Calculated properties

Formula, Symmetry, measured, Method, Energy of formation [eV/atom]
Nd3Ni13B2 (neodymium nickel boride), "P6/mmm, #191", -, HSE06 hybrid DFT, -0.34
TiB, Pnma, formation enthalpy = -160 kJ/mol (298 K), optB86b-vdW, -0.86
Sr2Si5N8, Pmn21, -, rev-vdW-DF2, -1.31
CuF, F-43m, -, DFT (PBEsol), -0.70
tetragonal TlInSe2, I4/mcm, -, r2SCAN0, -0.75
Rb2Zn3(SeO3)4, "P21/c, #14", -, DFT (PBEsol), -1.26
tetragonal scheelite BiVO4, I41/a, -, r2SCAN+rVV10, -2.17
NiWO4 (nickel tungsten oxide), "P2/c, #13", "formation enthalpy = -1128.8 kJ/mol (monoclinic, 298 K)", B3LYP, -2.08
spinel CdCr2S4, "Fd-3m, #227", -, r2SCAN meta-GGA, -1.03
Y5Si3 (yttrium silicide), "P63/mcm, #193", -, MS2, -0.74
MnPS3, "C2/m, #12", -, optB88-vdW, -0.45
FeB-type MnB, "Pnma, #62", "formation enthalpy = -75.3 kJ/mol (orthorhombic, 298.15 K)", BLYP, -0.36
orthorhombic CuFe2S3, -, -, BLYP, -0.47
LiCrGe2O6, P21/c, -, HSE06 hybrid DFT, -1.97
Lu5Ge3 (lutetium germanide), "P63/mcm, #193", formation enthalpy = -744.8 kJ/mol (298.15 K), HSE06 hybrid DFT, -0.85
B20 CoSi, P213, "formation enthalpy = -24 kcal/mol, or -0.52 eV/atom (FeSi type)", PBE+D3, -0.74
SnGeS3, "P21/c, #14", -, DFT-LDA, -0.41
BiO(IO3), Pca21, -, optB86b-vdW, -0.89
CdSc2S4 thiospinel, -, -, DFT (PBEsol), -1.60
corundum-type Ti2O3, R-3c, "formation enthalpy = -1520.9 kJ/mol (β, 298 K)", r2SCAN+D3, -3.19
FeAl, Pm-3m, formation enthalpy = -50 kJ/mol (B2), optB88-vdW, -0.34
C15 LaAl2, -, formation enthalpy = -36.1 kcal/mol (298 K), DFT (PBE), -0.49
Cr2AlC MAX phase, -, -, MS2, -0.08
LiN3 (lithium nitride), "C2/m, #12", formation enthalpy = 10.8 kJ/mol (298 K), r2SCAN0, -0.09
A15 V3Sn, Pm-3n, "formation enthalpy = -66.9 kJ/mol (cubic, 298 K)", r2SCAN meta-GGA, -0.15
Y-211 (BaY2CuO5), -, "formation enthalpy = -2660 kJ/mol (orthorhombic Pnma, 298 K, dissolution calorimetry)", r2SCAN+U, -3.07
AlN, F-43m, "AlN (hexagonal, P63mc): formation enthalpy = -318.6 kJ/mol, or -1.651 eV/atom", rev-vdW-DF2, -1.55
YBCO-124 (Ba2YCu4O8), -, -, rVV10, -1.87
B2 TmCd, -, -, PBE0, -0.35
orthorhombic NdFeO3, -, "formation enthalpy = -1358 kJ/mol (298.15 K, solid-state electrochemical cells and DSC)", r2SCANh, -2.84
danburite (CaSi2B2O8), -, -, r2SCAN+rVV10, -3.03
Na3MoO4Cl, "P4/nmm, #129", -, PBE+U, -2.12